First-principles data

Task: estimate the AM05 result for ordered Hf0.25Zr0.75Mn2 in P3m1.
Answer: net magnetic moment μ 0.31 μB/atom

Q: What does GGA-PBE give for Rb substituting for Ba in BaCaSi4 in P2/m (1 in 4)?
A: The DOS within ~0.4 eV of EF is 0.218 states/eV per atom.

Q: What does PET-MAD-S 1.6 (machine-learned potential) give for substitutional Sn on the As site (Sn_As) in ordered ThAs0.25P0.75 in Im-3m (1 in 4)?
A: The energy of substitution is 1.92 eV.

Task: estimate the GGA-PBE result for Ni4Mn3Al in Im-3m.
Answer: net magnetic moment μ 1.61 μB/atom

Task: estimate the PET-MAD-S 1.6 (machine-learned potential) result for ordered InTe0.5Se0.5 in P4/mmm.
Answer: arithmetic mean of the Voigt and Reuss shear moduli 19.52 GPa, VRH Young's modulus 51.25 GPa, E_mix (ref. InTe and InSe, both Fm-3m) 24.23 meV/atom, Poisson's ratio from the Hill-averaged bulk and shear moduli 0.313, polycrystalline longitudinal elastic wave velocity vl 3.311 km/s and polycrystalline shear wave velocity 1.727 km/s

Q: What does PET-OMAD-S (machine-learned potential) give for the (11-20) face of ordered In0.5Ga0.5Bi in P3m1 (4.7 Å film)?
A: The surface formation energy is 0.29 J m⁻².

Task: estimate the DFT-LDA result for the (11-20) face of NiAs-type palladium monoantimonide (8.1 Å film).
Answer: surface formation energy 1.03 J m⁻²

In the lab, SrF2 (Fm-3m) shows a = 5.794 Å (fluorite type (C1)) and a density of 4.24 g/cm³ (theoretical full density).
Task: estimate the GGA-PBEsol result for cubic SrF2 in Fm-3m.
Answer: a 5.758 angstrom, volumetric mass density 4.371 g cm⁻³, mean NN distance 2.493 angstrom and shortest interatomic contact 2.493 angstrom

Task: estimate the PET-OMAD-S (machine-learned potential) result for ordered Si1.5Ge0.5C in I-4m2 (remark: without LO-TO splitting).
Answer: highest Γ-point phonon frequency 734 cm-1

Q: What does r2SCAN meta-GGA give for the (010) surface of LiNb2O5 in Pmmn (18.2 Å film)?
A: The DOS within ~0.2 eV of EF is 0.164 states/eV per atom.

Task: estimate the vdW-DF-cx result for the (11-20) face of Be3ZnS2Te2 in R3m (7.7 Å film).
Answer: CBM depth below vacuum 3.41 eV

As measured, Al2O3 (C2/m) has a band gap of 7.4 eV (θ).
Task: estimate the HSE06@PBE result for θ-aluminium oxide in C2/m.
Answer: computed band gap 6.49 eV

Q: What does r2SCAN+D3(BJ)-ATM give for ordered MgGe0.5Si0.5N2 in P21?
A: The direction-averaged optical dielectric constant is 4.352 and the zero-frequency electronic refractive index (directional average) is 2.086.

Q: What does SevenNet-l3i5 (machine-learned potential) give for substitutional Ga on the Al site (Ga_Al) in Ni12Al2BiSb in Fmm2 (1 in 4)?
A: The energy of substitution is 0.51 eV.

Q: What does GGA-PBEsol give for the (100) face of α-tungstic oxide in P4/ncc (7.9 Å film)?
A: The surface formation energy is 0.97 J m⁻².

Q: What does r2SCAN meta-GGA give for the (11-20) face of 2H-aluminum monophosphide (17.4 Å film)?
A: The surface formation energy is 0.95 J m⁻².

Q: What does DFT-LDA give for a sheet of SnPtS2Se2 in Pm (2 layers) (remark: doubtful: it includes the strain energy of another functional's geometry)?
A: The cleavage energy is 0.28 J m⁻².

Q: What does GGA-PBEsol give for a 2D sheet of FeC2N2S2 in C2/m (1 layer)?
A: The DOS within ~0.2 eV of EF is 0.438 states/eV per atom, the spin polarisation near the Fermi level is -97.84 % and the maximum spin magnetic moment on a single atom is 3.459 Bohr magnetons.

Task: estimate the GGA-PBE result for Pd substituting for Ru in RuCo3GeSi3 in R3 (1 in 4) (remark: doubtful).
Answer: DOS within ~0.4 eV of EF 0.472 states/eV per atom and spin polarisation near the Fermi level -14.01 %

Q: What does r2SCAN+D3(BJ) give for ordered W0.5Mo0.5STe in Cm?
A: The computed band gap is 0.67 eV.

Task: estimate the GGA-PBEsol result for TaIn3 in P4/mmm.
Answer: volumetric mass density 10.29 g cm⁻³, mean NN distance 3.034 angstrom, average nearest-neighbor distance around Ta (CN = 8) 3.044 angstrom and average nearest-neighbor distance around In (CN = 8) 3.044 angstrom

Q: What does r2SCAN meta-GGA give for Cs3BiSbBr9 in P3m1?
A: The electron effective mass m* is 0.38 m_0.

Q: What does PBE+D4 give for the (11-20) face of ordered InP0.5As0.5 in R3m (8.6 Å film)?
A: The computed direct gap Eg,dir is 1.016 eV.

Q: What does GGA-PBEsol give for the (11-20) face of CuPt-ordered Ga0.5Al0.5As in R3m (6.0 Å film)?
A: The surface formation energy is 0.80 J m⁻².

Q: What does r2SCAN meta-GGA give for substitutional Ni on the Li site (Ni_Li) in LiMnF3 in R-3 (1 in 8)?
A: The net spin magnetic moment per cell is 1.074 Bohr magnetons and the maximum spin magnetic moment on a single atom is 4.598 Bohr magnetons.

Q: What does GGA-PBEsol give for HfPtGe2 in Pmn21?
A: The a is 3.813 angstrom, the b-axis length is 5.767 angstrom, the lattice parameter c is 6.382 angstrom, the volumetric mass density is 12.28 g cm⁻³, the mean NN distance is 2.614 angstrom and the shortest interatomic contact is 2.574 angstrom.

Q: What does MACE-MPA-0 (machine-learned potential) give for Bi substituting for Mo in WMoSTe3 in P3m1 (1 in 4) (remark: doubtful: it includes the strain energy of another functional's geometry)?
A: The energy of substitution is 3.04 eV.

As measured, bulk Cd0.5Zn0.5Se (alloy, F-43m) has a band gap of 2.1 eV (experimental value quoted from Adachi's 2009 compilation).
Task: estimate the HSE06@PBE result for the (11-20) face of ordered Cd0.5Zn0.5Se in P3m1 (8.3 Å film).
Answer: computed band gap 2.66 eV

Task: estimate the SevenNet-l3i5 (machine-learned potential) result for Ni3Bi4 in C2/m.
Answer: heat of formation -0.01 eV atom⁻¹

Q: What does LAK give for a neutral Ta vacancy in TaW2N3 in P-6m2 (24-atom cell)?
A: The DOS within ~0.4 eV of EF is 0.283 states/eV per atom.

Task: estimate the GGA-PBE result for substitutional Cu (Cu_Ni) in Ni (nickel) (1 in 27).
Answer: DOS within ~0.4 eV of EF 1.520 states/eV per atom, spin polarisation near the Fermi level -67.91 %, net spin magnetic moment per cell 16.39 Bohr magnetons and maximum spin magnetic moment on a single atom 0.661 Bohr magnetons

Task: estimate the r2SCAN meta-GGA result for the (11-20) face of AgCu2Sn in P-6m2 (6.1 Å film) (remark: doubtful: the cells may differ in a second way, such as a distortion that only some of them made, so their differences needn't come from the stated change).
Answer: DOS within ~0.2 eV of EF 0.448 states/eV per atom